First-principles data

At the PBEsol level, InAlO3 in P63/mmc shows a theoretical band gap of 2.27 eV.
According to HSE06@PBE, ellisite (Tl3AsS3) in R3m has a theoretical band gap of 1.79 eV.
According to vdW-DF-C09, SnZrGe2O8 in C222 has a theoretical band gap of 1.63 eV.
According to LDA, the (110) surface of HfZrO4 in I41/a (7.1 Å film) has a theoretical band gap of 3.43 eV.
At the HSE06@PBE level, AlInN2 (010) in Pmc2_1 (thickness t = 17.3 Å) shows a theoretical band gap of 2.16 eV. Experimentally, Al0.5In0.5N (alloy, wurtzite, P63mc) has an optical gap of 2.56 eV (film, sputtered on sapphire, degenerate n-type 10^20-10^21 cm-3, Burstein-Moss shifted).
At the PBE level, ZrHfSi4 (100) in Pmma (thickness t = 5.5 Å) shows a theoretical band gap of 0.00 eV.
According to HSE06, WMoS4 in Pmma has a theoretical band gap of 1.33 eV. Experimentally, WMoS4 (alloy, P63/mmc) has a band gap of 1.4 eV (photoluminescence at ambient conditions).
At the HSE06 level, β-quartz GeO2 in P6222 shows a theoretical band gap of 5.19 eV. Experimentally, GeO2 (rutile, P42/mnm) has a band gap of 4.68 eV.
At the HSE06@PBE level, AlGaInAs3 (100) in Imm2 (thickness t = 6.2 Å) shows a theoretical band gap of 0.73 eV.
According to PBEsol, rutile titanium dioxide has a theoretical band gap of 1.83 eV. As measured, TiO2 (P42/mnm) has a band gap of 3.0 eV (rutile, direct).
At the HSE06 level, the (11-20) surface of wurtzite AlAs in P63mc (6.0 Å film) shows a theoretical band gap of 1.63 eV. In experiments on bulk AlAs (phase not stated), the band gap is 2.23 eV (indirect, Gamma-X).
At the PBE level, the (11-20) surface of ScAlN2 in R-3m (9.2 Å film) shows a theoretical band gap of 0.97 eV.
At the PBE0@PBE level, Li2TaNbO6 in I4mm shows a theoretical band gap of 4.58 eV.
According to PBE0@PBE, the (10-10) surface of MgS in P63mc (3.5 Å film) has a theoretical band gap of 5.28 eV.
At the HSE06 level, palladium diphosphide (PdP2) in C2/c shows a theoretical band gap of 0.85 eV. As measured, PdP2 (C2/c) has a band gap of 0.65 eV.
According to r2SCAN, a two-dimensional crystal of MoSSe in P6_3mc (4 ML) has a theoretical band gap of 0.00 eV. Measurements on MoSSe (Janus 1H monolayer, P3m1) find an optical gap of 1.75 eV (monolayer, 77 K, photoluminescence).